- NiCuAl₂ (space group P4/mmm, #123), (100) biaxial strain, ε = -0.5%: PBEsol (remark: without LO-TO splitting) top zone-centre optical mode 361 1/cm
- ZrTiPd₂Sn₂ (space group P-4m2, #115), pressure: 6 GPa: PET-MAD-S 1.6 (machine-learned potential) (remark: without LO-TO splitting) top zone-centre optical mode 244 1/cm
- IrAl₂ (space group I4/mmm, #139): PBEsol (remark: without LO-TO splitting) top zone-centre optical mode 449 1/cm
- tetragonal perovskite barium titanium oxide, (001) biaxial strain, ε = -0.75%: PBE (remark: without LO-TO splitting) top zone-centre optical mode 592 1/cm [experiment: unstrained BaTiO3 (tetragonal perovskite, P4mm): highest zone-centre phonon 520 cm⁻¹ (powder, 300 K, Raman spectroscopy)]
- AlBN₂ (space group Pmc2₁, #26), +1% uniaxial strain parallel to [100]: PBEsol (remark: without LO-TO splitting) top zone-centre optical mode 1008 1/cm
- rock-salt potassium bromide: r2SCAN (remark: without LO-TO splitting) top zone-centre optical mode 117 1/cm [experiment: KBr (Fm-3m): highest zone-centre phonon 115 cm⁻¹ (film, far-infrared transmission)]
- CsAsF6 (space group R-3): LDA (remark: without LO-TO splitting) top zone-centre optical mode 676 1/cm
- Cu₂InScO₄ (space group P-3m1, #164): PBE+U+D3(BJ) (remark: without LO-TO splitting) top zone-centre optical mode 703 1/cm
- Li₂TlAl (space group Fm-3m, #225): PBEsol (remark: without LO-TO splitting) top zone-centre optical mode 328 1/cm
- hexagonal-diamond Ge (space group P63/mmc), +3.6% biaxial strain in the (0001) plane: GFN1-xTB (tight binding) (remark: without LO-TO splitting) top zone-centre optical mode 220 1/cm [experiment: unstrained Ge (4-layer polytype, P63/mmc): highest zone-centre phonon 299 cm⁻¹ (powder, Raman)]
- Mg₄HfTiO₈ (space group C2/m, #12): MACE-MPA-0 (machine-learned potential) (remark: without LO-TO splitting) top zone-centre optical mode 672 1/cm
- ordered Ga₀.₅Al₀.₅Sb (space group P3m1, #156): PBEsol (remark: without LO-TO splitting) top zone-centre optical mode 316 1/cm
- RuNiCo₃ (space group I4mm, #107): PET-OMat-S (machine-learned potential) (remark: without LO-TO splitting) top zone-centre optical mode 238 1/cm
- PtCu₂Al₃ (space group P4/mmm, #123): PET-OMat-S (machine-learned potential) (remark: without LO-TO splitting) top zone-centre optical mode 341 1/cm
- Pt4InGa (space group P-6m2): MACE-MPA-0 (machine-learned potential) (remark: without LO-TO splitting) top zone-centre optical mode 207 1/cm
- hafnium monocarbide (HfC) (space group Fm-3m, #225), at the lattice parameters of TaC: MACE-MPA-0 (machine-learned potential) (remark: without LO-TO splitting) top zone-centre optical mode 497 1/cm
- PrMnCo (space group Ima2): MACE-MPA-0 (machine-learned potential) (remark: doubtful: it relaxed to a cell whose proportions differ from the given one's by over 8%; without LO-TO splitting) top zone-centre optical mode 215 1/cm
- NBT (NaBiTi₂O₆) (space group P4mm, #99): MACE-MPA-0 (machine-learned potential) (remark: without LO-TO splitting) top zone-centre optical mode 785 1/cm
- yttrium orthoniobate (YNbO₄) (space group I-4m2, #119): MACE-MPA-0 (machine-learned potential) (remark: without LO-TO splitting) top zone-centre optical mode 635 1/cm [experiment: YNbO4 (M fergusonite (monoclinic), C2/c): highest zone-centre phonon 815 cm⁻¹ (powder, Raman-active modes only, Raman spectroscopy)]
- Hf₂ZrS₆ (space group P-3m1, #164), -0.75% uniaxial strain parallel to [1-100]: PBE+D3(BJ) (remark: without LO-TO splitting) top zone-centre optical mode 349 1/cm
- hexagonal close-packed yttrium: PET-OMat-S (machine-learned potential) (remark: without LO-TO splitting) top zone-centre optical mode 141 1/cm
- wurtzite zinc(II) oxide, shear strain of +1.5% between the [11-20] and [0001] directions: LDA (remark: without LO-TO splitting) top zone-centre optical mode 555 1/cm [experiment: ZnO (P63mc): highest zone-centre phonon 552 cm⁻¹ (the silent B1 mode, at 10 K, by inelastic neutron scattering, on a single crystal)]
- BiSbSeTe₂, free-standing 2D crystal: LDA (remark: without LO-TO splitting) top zone-centre optical mode 184 1/cm
- CuAsBr₄ (space group C2/m, #12): MACE-MPA-0+D3(BJ) (machine-learned potential) (remark: without LO-TO splitting) top zone-centre optical mode 222 1/cm
- α-SnO (space group P4/nmm), +1.6% biaxial strain in the (001) plane: revPBE+D3(BJ) (remark: without LO-TO splitting) top zone-centre optical mode 506 1/cm
- CrMnTe₂ (space group Pmma, #51), orthorhombic Pmma input geometry: PBEsol (remark: without LO-TO splitting) top zone-centre optical mode 238 1/cm
- WSTe (space group R3m, #160), +1% biaxial strain parallel to (0001), zero out-of-plane strain: optB88-vdW (remark: without LO-TO splitting) top zone-centre optical mode 376 1/cm
- ordered Ta₀.₂₅Nb₀.₇₅P (space group Pmm2, #25): PBE (remark: without LO-TO splitting) top zone-centre optical mode 386 1/cm
- Ba₂AsSbS₆ (space group Fm-3m, #225): PET-OMat-S (machine-learned potential) (remark: without LO-TO splitting) top zone-centre optical mode 294 1/cm
- Pt₂CuAl₆ (space group I4/mmm, #139), (001) biaxial strain, ε = -0.75%: EAM (force field) (remark: without LO-TO splitting) top zone-centre optical mode 294 1/cm
- Ag₃CuCl₂Br₂ (space group R-3m, #166): LDA (remark: without LO-TO splitting) top zone-centre optical mode 241 1/cm
- calcium diiodide (CaI₂), free-standing 2D crystal: PBE (remark: without LO-TO splitting) top zone-centre optical mode 224 1/cm